{"compound": "Sc3HfZr2Ru6", "space_group": "Immm", "method": "r2SCAN", "mean atomic volume [Å3/atom]": 16.7}
{"compound": "MgSc2Ta", "space_group": "Cmmm, No. 65", "method": "BEEF-vdW", "mean atomic volume [Å3/atom]": 21.9}
{"compound": "Cu2SnCl6", "space_group": "R3", "system": "-1.5% biaxial strain in the (0001) plane", "method": "r2SCAN+D3(BJ)", "mean atomic volume [Å3/atom]": 22.4}
{"compound": "Ti4Cr4C3N", "space_group": "I4mm, No. 107", "method": "r2SCAN", "mean atomic volume [Å3/atom]": 10.7}
{"compound": "LaScNi4In2", "space_group": "P-6m2, No. 187", "method": "LDA", "mean atomic volume [Å3/atom]": 16.7}
{"compound": "CrNi5", "space_group": "P4/mmm, No. 123", "method": "MEAM (force field)", "mean atomic volume [Å3/atom]": 11.1}
{"compound": "ordered Hf0.5Ti0.5TaGe", "space_group": "P4mm, No. 99", "method": "PBEsol", "mean atomic volume [Å3/atom]": 17.3}
{"compound": "In4AlPAs4", "space_group": "R3m", "system": "-1% uniaxial strain along [11-20]", "method": "PBEsol", "mean atomic volume [Å3/atom]": 26.4}
{"compound": "AgAlSe2", "space_group": "R-3m", "method": "PET-OMat-S+D3(BJ) (machine-learned potential)", "mean atomic volume [Å3/atom]": 22.7, "experimental value": "AgAlSe2 (I-42d): volume = 23.83 Å³/atom (diffraction)"}
{"compound": "LaAg2Au2", "space_group": "Immm", "method": "HSE06", "mean atomic volume [Å3/atom]": 22.0}
{"compound": "YTeBr", "space_group": "Pmmn, No. 59", "system": "(001) biaxial strain, ε = +2%", "method": "r2SCAN+rVV10", "mean atomic volume [Å3/atom]": 35.9}
{"compound": "LaAsO4", "space_group": "I41/a", "method": "MACE-MPA-0+D3(BJ) (machine-learned potential)", "mean atomic volume [Å3/atom]": 13.4}
{"compound": "BeSiBiSb", "space_group": "Cc, No. 9", "method": "SCAN+rVV10", "mean atomic volume [Å3/atom]": 25.5}
{"compound": "AlBiSe", "space_group": "P2_1/m, No. 11", "method": "r2SCAN+D3(BJ)", "mean atomic volume [Å3/atom]": 29.9}
{"compound": "RhNi2Zn3", "space_group": "P4/mmm, No. 123", "method": "LDA", "mean atomic volume [Å3/atom]": 11.7}
{"compound": "Li3TaO4", "space_group": "C2/m, No. 12", "system": "(001) biaxial strain, ε = -2%", "method": "MACE-MPA-0 (machine-learned potential)", "mean atomic volume [Å3/atom]": 9.4, "experimental value": "unstrained Li3TaO4 (C2/c): volume = 9.43 Å³/atom (293 K, diffraction)"}
{"compound": "ordered AuMg0.5Zn0.5", "space_group": "P4/mmm, No. 123", "method": "LDA", "mean atomic volume [Å3/atom]": 15.8}
{"compound": "Ti3IrCo2", "space_group": "P4/mmm", "method": "PBEsol", "mean atomic volume [Å3/atom]": 13.3}
{"compound": "NbPd4", "space_group": "I4/m, No. 87", "method": "AM05", "mean atomic volume [Å3/atom]": 14.9}
{"compound": "Cd4SeO3", "space_group": "Cm, No. 8", "method": "r2SCAN", "mean atomic volume [Å3/atom]": 17.5}
{"compound": "SnZr3STe7", "space_group": "P3m1, No. 156", "system": "(0001) biaxial strain, ε = -3.6%", "method": "rVV10", "mean atomic volume [Å3/atom]": 29.7}
{"compound": "Cd2Sn2ZnSe5", "space_group": "R3m, No. 160", "method": "r2SCAN", "mean atomic volume [Å3/atom]": 30.2}
{"compound": "BaMgPt2Al", "space_group": "I-4m2, No. 119", "method": "HSE06", "mean atomic volume [Å3/atom]": 21.8}
{"compound": "Ge3Si11", "space_group": "R3m, No. 160", "system": "+0.8% [1-100] uniaxial strain", "method": "Tersoff (force field)", "mean atomic volume [Å3/atom]": 20.6}
{"compound": "CuAg2C3N3S3", "space_group": "Cm", "method": "HSE06", "mean atomic volume [Å3/atom]": 21.5}
{"compound": "cubic SrF2", "method": "r2SCAN", "mean atomic volume [Å3/atom]": 16.2, "experimental value": "volume = 15.54 Å³/atom (diffraction)"}
{"compound": "full-Heusler NbRu2Ga", "method": "LDA", "mean atomic volume [Å3/atom]": 14.1}
{"compound": "MgLaNi2Ge2", "space_group": "P-3m1, No. 164", "method": "r2SCAN", "mean atomic volume [Å3/atom]": 17.7}
{"compound": "Bi2O2Se", "space_group": "Immm, No. 71", "method": "PBEsol", "mean atomic volume [Å3/atom]": 22.4, "experimental value": "Bi2O2Se (I4/mmm): volume = 18.49 Å³/atom (diffraction)"}
{"compound": "ordered Ga0.75Al0.25Sb", "space_group": "P-43m, No. 215", "system": "external pressure of 4 GPa", "method": "PET-OMAD-S (machine-learned potential)", "mean atomic volume [Å3/atom]": 26.8}
{"compound": "orthorhombic VIr", "method": "r2SCAN", "mean atomic volume [Å3/atom]": 13.6, "experimental value": "volume = 13.67 Å³/atom (diffraction)"}
{"compound": "NbRuBi", "space_group": "F-43m, No. 216", "method": "PBEsol", "mean atomic volume [Å3/atom]": 20.2}